Calculated properties

L12 MnZn3, at the lattice parameters of TiZn3 by DFT-LDA => electronic density of states near the Fermi level (within about 0.2 eV) 0.620 states/eV per atom, Fermi velocity averaged over the Fermi surface 4.770 10⁵ m/s, spin polarization near the Fermi level -30.72 %, maximum site-projected spin moment 2.848 μ_B; vs experimental value: unstrained MnZn3 (α): ordered moment 2.5 μB (for Mn, neutron diffraction)
monoclinic Zn2ZrTiO6 (No. 12), (001) in-plane biaxial strain of +2%, no out-of-plane cell relaxation by GGA-PBE => avg. in-plane stress (+ = tension) 6.145 GPa
rhombohedral In7P5As2 (No. 160) by GFN1-xTB (tight binding) => mean atomic volume 27.0 Å3/atom
Al2AsSb (P-4m2), +2% biaxial strain in the (001) plane, other dimensions held by GGA-PBE => strain energy 8.148 meV/atom, avg. in-plane stress (+ = tension) 2.374 GPa
orthorhombic Zr2MoRu3Si3 (No. 38), ε_[100] = -2%, uniaxial by GGA-PBEsol => electronic density of states near the Fermi level (within about 0.2 eV) 0.607 states/eV per atom, strain energy 2.906 meV/atom, uniaxial normal stress (compression negative) -2.975 GPa
hexagonal ordered Si0.5Sn0.5 (No. 186), ε_[1-100] = +1%, uniaxial by GGA-PBE => strain energy 0.875 meV/atom, uniaxial normal stress (compression negative) 0.979 GPa
rhombohedral ZrNbCN (No. 160) by GGA-PBEsol => mass per unit volume 7.614 g/cc, mean NN distance 2.232 Å, unit-cell parameter a 3.184 Å, lattice parameter c 15.66 Å, mean distance between the zirconium site and the 6 closest atoms 2.281 Å
cubic RbCr2O6 (No. 227) by DFT-LDA => electronic density of states near the Fermi level (within about 0.4 eV) 0.465 states/eV per atom, spin polarization near the Fermi level 49.30 %, maximum site-projected spin moment 0.365 μ_B
cubic RuTe2 (No. 205) by optB88-vdW (remark: without LO-TO splitting) => top zone-centre optical mode 220 cm⁻¹; vs experimental value: highest zone-centre phonon 247 cm⁻¹ (single crystal, 80 K, far-infrared reflectance peak)
Ge5Si (I-4m2) by HSE => calculated energy gap 0.99 eV
MoO3, sheet, +2.25% biaxial strain in its plane by GGA-PBEsol => hole conductivity effective mass (directional harmonic mean) 1.241 mₑ, strain energy 7.403 meV/atom, mean in-plane 2D stress (positive = tensile) 3.239 N/m
trigonal ordered MgSe0.75Te0.25 (No. 156) by GGA-PBE => calculated energy gap 1.59 eV
cubic RbKCa2F6 (No. 225), ε_[001] = +3%, uniaxial by r²SCAN => calculated lowest direct bandgap 7.109 eV
hexagonal CaGa2P2 (No. 194), P = 3 GPa by DFT-LDA => mean atomic volume 19.3 Å3/atom
trigonal In2CS (No. 156), (0001) in-plane biaxial strain of +2%, no out-of-plane cell relaxation by MACE-MPA-0 (machine-learned potential) => strain energy 5.891 meV/atom, avg. in-plane stress (+ = tension) 2.158 GPa
tetragonal Au4ZrS4 (No. 121) by PW91 (remark: doubtful: it includes the strain energy of another functional's geometry) => enthalpy of formation -0.34 eV/atom
trigonal InSc3Al2N6 (No. 156) by SevenNet-0 (machine-learned potential) => enthalpy of formation -1.24 eV/atom
trigonal Ge3Si5C5Sn3 (No. 156), ε_[1-100] = -1%, uniaxial by rev-vdW-DF2 => electronic density of states near the Fermi level (within about 0.4 eV) 0.167 states/eV per atom, strain energy 0.540 meV/atom, uniaxial normal stress (compression negative) -1.295 GPa
Co2PdSi6 (P-3m1) by MACE-MPA-0 (machine-learned potential) => enthalpy of formation -0.39 eV/atom
monoclinic ordered PbS0.9Se0.1 (No. 12) by r²SCAN => unit-cell parameter a 30.29 Å, b-axis lattice constant 4.238 Å, lattice parameter c 8.476 Å, mass per unit volume 7.521 g/cc, mean NN distance 2.976 Å, conventional-cell β 98.05 degrees
hexagonal diamond (C) by GGA-PBEsol => me* 0.37 mₑ; vs experimental value: C (diamond, Fd-3m): electron mass 0.386 m_e (single crystal, conductivity, time-resolved cyclotron resonance)
hcp Pd by PW91 (remark: doubtful) => ΔE vs. FCC 28.63 meV/atom
orthorhombic Fe2GaO4 (No. 74), -1% isotropic strain within the (100) plane by GGA-PBEsol => maximum site-projected spin moment 3.564 μ_B, strain energy 2.145 meV/atom, avg. in-plane stress (+ = tension) -3.031 GPa
monoclinic Ga2Al2N3P (No. 8), ε_[010] = +1.2%, uniaxial by GGA-PBE => electronic density of states near the Fermi level (within about 0.2 eV) 0.018 states/eV per atom, strain energy 1.155 meV/atom, uniaxial normal stress (compression negative) 2.426 GPa